PBEsol+U gives rhombohedral CaIrCuZn (R3m) a cell volume per atom of 19 A^3/atom.
r2SCAN+SOC predicts that TiWMo2Si8 (P4/mmm) has a cell volume per atom of 14 A^3/atom.
r2SCAN+D3(BJ) predicts that trigonal TeS$_{2}$ (P$\bar{3}$m1) (-1.5% (0001) biaxial strain) has a cell volume per atom of 24 A^3/atom.
optB86b-vdW gives WRu2Ni (P4/mmm) (+1% uniaxial strain along [001]) a cell volume per atom of 13 A^3/atom.
r2SCAN gives TiCrRu5Ir (#38) a cell volume per atom of 14 A^3/atom.
HSE06 predicts that h-MgO (P6$_{3}$/mmc) (-0.75% (11$\bar{2}$0) biaxial strain) has a cell volume per atom of 11 A^3/atom. Experiment gives unstrained MgO (Fm-3m) a volume of 9.35 Å³/atom (300 K, diffraction).
r2SCAN+D3(BJ) gives rhombohedral MgInGaHfO$_{6}$ (R3) a cell volume per atom of 11 A^3/atom.
PBEsol gives tetragonal ZrNi$_{2}$Si$_{2}$ (I4/mmm) (at 2.5 GPa) a cell volume per atom of 13 A^3/atom. Experiment gives ZrNi2Si2 (I4/mmm) at ambient pressure a volume of 13.61 Å³/atom (diffraction).
PET-OMat-S (machine-learned potential) predicts that orthorhombic InGaSb$_{2}$P$_{4}$ (Amm2) has a cell volume per atom of 22 A^3/atom.
r2SCAN+D3(BJ) predicts that rhombohedral HfZrSnS$_{6}$ (R3) (at 0.5 GPa) has a cell volume per atom of 23 A^3/atom.
MACE-MPA-0 (machine-learned potential) predicts that ScInS2 (R3m) has a cell volume per atom of 23 A^3/atom.
PBEsol predicts that hexagonal Ti$_{2}$RuNiAl$_{2}$ (P$\bar{6}$m2) has a cell volume per atom of 14 A^3/atom.